Simulation summary

Formula; Symmetry; System; Functional; Remark; Result; lab value
ordered HgS0.5Se0.5; R3m, rhombohedral; R3m ordered phase, 38% dissimilar pairs; Stillinger-Weber (force field); -; energy difference ΔE with respect to the R3m arrangement having 25% dissimilar-atom pairs 0.001 meV atom⁻¹; -
arsenic(III) chloride; R-3, rhombohedral; P = 2 GPa; DFT-LDA; "doubtful: it relaxed to a cell whose proportions differ from the given one's by over 8%; without LO-TO splitting"; top zone-centre optical mode 316 1/cm; -
Hg2U; P6/mmm, hexagonal; -; DFT-LDA; -; volume per atom 21.2 Å3/atom; volume = 23.00 Å³/atom (diffraction)
Na3PTe4; Pmn2_1, orthorhombic; -; r²SCAN; -; volume per atom 33.3 Å3/atom; -
carbon dioxide; P4_2/mnm, tetragonal; P = 1 GPa; PBEsol+D3(BJ)-ATM; -; lowest optical phonon frequency at Γ (imaginary shown as negative) 105.8 1/cm; -
NiCoCl6; P-31m, trigonal; -; rev-vdW-DF2; -; "a-axis lattice constant 5.884 Å; lattice parameter c 5.641 Å; crystal density 3.243 g/cc; mean nearest-neighbour distance 2.244 Å"; -
HfCu2; I4/mmm; -; WC; -; E_form -0.13 eV/atom; -
CrRuFe2P4; Pm; -; LAK; -; net magnetization 0.29 μ_B/atom; -
neptunium; P4/nmm, tetragonal; (001) plane strained biaxially by +2%; r²SCAN; -; volume per atom 18.5 Å3/atom; unstrained Np (Pnma): volume = 19.22 Å³/atom (diffraction)
Mg2Si; Fm-3m; +1.6% uniaxial strain along [111]; GGA-PBEsol; without LO-TO splitting; top zone-centre optical mode 283 1/cm; unstrained Mg2Si (Fm-3m): highest zone-centre phonon = 267 cm⁻¹ (at 300 K)
CoNi3; P-6m2; -; GGA-PBEsol; doubtful: the average over energy may be far from the value at the Fermi level itself, and can even change the other way; near-Fermi-level density of states (DOS, window half-width ≈ 0.2 eV) 1.400 states/eV per atom; -
Cr3NbHf2N6; P3m1; at 5 GPa; GGA-PBEsol; -; "a-axis lattice constant 3.059 Å; lattice parameter c 14.27 Å; crystal density 9.908 g/cc; mean nearest-neighbour distance 2.103 Å; shortest bond length from Nb to its first coordination sphere 2.187 Å; distance from niobium to the furthest atom in its first coordination sphere 2.195 Å"; -